First-principles data

| Crystal | Symmetry | System | observed | Functional | Remark | Result |
|---|---|---|---|---|---|---|
| orthorhombic lead zirconium titanium oxide (Pb3Zr2TiO9) | Amm2, orthorhombic | -4.5% biaxial strain in the (100) plane, other dimensions held | - | MACE-MPA-0 (machine-learned potential) | - | E_strained − E_unstrained 55.90 meV/atom; mean in-plane stress (negative in compression) -15.43 GPa |
| trigonal CdZnSSe | P3m1, trigonal | +3.6% uniaxial strain along [0001], other dimensions held | - | Stillinger-Weber (force field) | - | frequency of the lowest Γ-point optical mode (negative values denote imaginary frequencies) 92.08 cm⁻¹ |
| MgCuZn | Imma | - | - | DFT-PBE | - | DOS within ~0.2 eV of E_F 0.231 states/eV per atom |
| tetragonal strontium lead zirconium oxide (Sr2PbZrO6) | P4/mmm, tetragonal | at 3 GPa | - | MACE-MPA-0+D3(BJ) (machine-learned potential) | - | mean atomic volume 15 Å³/atom |
| rhombohedral Zn2SnGeO6 | R3, rhombohedral | +1% biaxial strain in the (0001) plane | - | SevenNet-0 (machine-learned potential) | - | E_strained − E_unstrained 2.375 meV/atom; mean in-plane stress (negative in compression) 3.474 GPa |
| rhombohedral Al2PSb | R3m, rhombohedral | - | - | GW (G0W0@PBE) | - | calculated band gap E_g 1.2 eV |
| orthorhombic potassium rubidium gold oxide (KRbAu2O4) | Amm2, orthorhombic | - | - | PBE+D3 | doubtful: it relaxed to a cell whose proportions differ from the given one's by over 8% | calculated lowest direct band-gap energy E_dir 1.602 eV |
| triclinic lithium copper tungsten oxide (Li2CuW2O8) | P-1, triclinic | - | ordered moment = 0.65 μB (for Cu, at 1.5 K, by neutron diffraction, on a polycrystal) | PBE+U | - | maximum spin magnetic moment on a single atom 0.758 μ_B |
| monoclinic Co3In2Bi2 intermetallic | C2/m, monoclinic | - | - | DFT-PBEsol | - | calculated band gap E_g 0.0 eV |
| rhombohedral MoS2 | - | at 6 GPa | MoS2 (P63/mmc) at ambient pressure: highest zone-centre phonon = 470 cm⁻¹ (300 K, infrared reflectivity) | GFN1-xTB (tight binding) | without LO-TO splitting | highest Γ-point phonon frequency 423 cm⁻¹ |
| tetragonal gadolinium hafnium germanide (GdHf2Ge2) | I4/mmm, tetragonal | - | - | DFT-PBE | - | mean atomic volume 22 Å³/atom |
| rhombohedral SnCN2 | R-3m, rhombohedral | - | - | DFT (r2SCAN) | - | ρ 4.064 g cm⁻³; average nearest-neighbor distance 1.568 Å; a 3.857 Å; c lattice constant 15.11 Å; Sn-site bond length averaged over the 6 nearest neighbours 2.570 Å |
| ScNbO4 | P-4m2 | - | - | DFT-PBEsol | - | ΔH_f -3.1 eV atom⁻¹ |
| orthorhombic titanium molybdenum silicide (TiMoSi4) | Amm2, orthorhombic | - | - | DFT (LDA) | - | DOS within ~0.2 eV of E_F 0.609 states/eV per atom |
| In3GaTe2Se2 | F222 | - | - | DFT (r2SCAN) | doubtful: the gap is so narrow that the bands may be inverted | harmonic average of the effective mass of holes over crystal directions 0.350 mₑ |
| Ga2SeS | P-6m2 | - | - | SevenNet-0+D3(BJ) (machine-learned potential) | - | ΔH_f -0.6 eV atom⁻¹ |
| monoclinic titanium tungsten molybdenum silicide (Ti2WMoSi4) | Pm, monoclinic | +2% biaxial strain in the (001) plane | - | PET-MAD-S 1.6 (machine-learned potential) | doubtful: it relaxed to a cell whose proportions differ from the given one's by over 8% | E_strained − E_unstrained 11.17 meV/atom; mean in-plane stress (negative in compression) 5.959 GPa |
| monoclinic yttrium scandium nitride (Y2Sc3N5) | C2/m, monoclinic | - | - | DFT-PBE | - | shortest Y–neighbor distance in the first coordination shell 2.346 Å; maximum first-shell Y–neighbour separation r_max 2.452 Å |
| rhombohedral SnSiO3 | R-3, rhombohedral | - | - | MACE-MPA-0 (machine-learned potential) | - | G_Hill 30.11 GPa; Young's modulus E in the Hill approximation 78.34 GPa; C11 213.5 GPa; C12 72.53 GPa; C13 17.98 GPa; C33 65.24 GPa |
| CdMg2ZnTe4 | P-42m | +1% uniaxial strain along [100] | - | DFT-PBEsol | - | mean atomic volume 32 Å³/atom |
| trigonal scandium indium nitride (Sc2InN3) | P-3m1, trigonal | - | - | DFT (r2SCAN) | - | mean atomic volume 12 Å³/atom |
| cubic Li16EuAl12 intermetallic | I-43m, cubic | - | - | PBE+U | - | maximum spin magnetic moment on a single atom 6.700 μ_B |
| beta-Si3N4 | P6_3/m, hexagonal | -1.2% biaxial strain in the (0001) plane | unstrained Si3N4 (P63/m): volume = 10.39 Å³/atom (200 K, diffraction) | DFT (LDA) | - | mean atomic volume 10 Å³/atom |
| rhombohedral In2SeS | R3m, rhombohedral | - | - | PET-OMat-S+D3(BJ) (machine-learned potential) | - | frequency of the lowest Γ-point optical mode (negative values denote imaginary frequencies) 44.65 cm⁻¹ |